First-principles data

DFT-r2SCAN predicts that A-La2O3 (applied [0001]–[1-100] shear of +1.2%) has an energy relative to the unstrained structure of 0.471 meV/atom and a shear stress σs of 0.772 GPa.
TPSSh predicts that trigonal MnSe (P-3m1) ((0001) biaxial strain, ε = +2%) has a theoretical E_gap of 2.2 eV. In the lab, unstrained MnSe (NaCl type, Fm-3m) shows a band gap of 2.5 eV.
rMS-RPBEl predicts that orthorhombic Pd6CoAl2 (Fmmm) has a net magnetization of 0.3 μB per atom.
DFT-PBEsol predicts that tetragonal MgSc2Rh (P4/mmm) (remark: doubtful) has a N(E) within ~0.2 eV of EF of 0.827 states/eV per atom and a mean Fermi velocity ⟨vF⟩ of 2.713 10⁵ m/s.
HSE06+D3(BJ) gives Ti2PtSe6 (C2/m) (at 1.5 GPa) a N(E) within ~0.2 eV of EF of 0.043 states/eV per atom.
DFT-r2SCAN predicts that monoclinic Sn3Ge5Se2Te6 (Cm) (remark: doubtful: it includes the strain energy of another functional's geometry) has a ΔHf of -0.1 eV/atom.
DFT-HSE06 predicts that PbCdZnSe3 (P3m1) has a theoretical E_gap of 1.7 eV.
PET-OMAD-S (machine-learned potential) predicts that hexagonal YRu2Zn3 (P6/mmm) has a K0 of 137 GPa.
HISS gives trigonal NbCr3Al2C2 (P3m1) ((0001) biaxial strain, ε = -1%) an energy relative to the unstrained structure of 3.426 meV/atom and an average of the two in-plane principal stresses (tension taken as positive) of -4.728 GPa.
DFT-PBEsol gives cubic V7Ru (Im-3m) a K0 of 220 GPa.
DFT-r2SCAN gives C13H11Br2N2Sb (Cm) (-1% biaxial strain in the (001) plane) a unit-cell edge length a of 7.933 Å, a unit cell dimension b of 16.42 Å, a c lattice constant of 5.825 Å, a volumetric mass density of 2.106 g cm⁻³, an average nearest-neighbor distance of 1.292 Å and a minimum first-shell coordination distance d_min of N of 1.327 Å. Measurements on C13H11Br2N2Sb (Cm) find a = 7.781, b = 16.546, c = 5.573 Å (single crystal, 120 K, single-crystal X-ray diffraction, on the paper's own axes).
DFT-PBEsol gives Ni4AgAl3 (P4/mmm) a mean atomic volume of 12 Å³ per atom.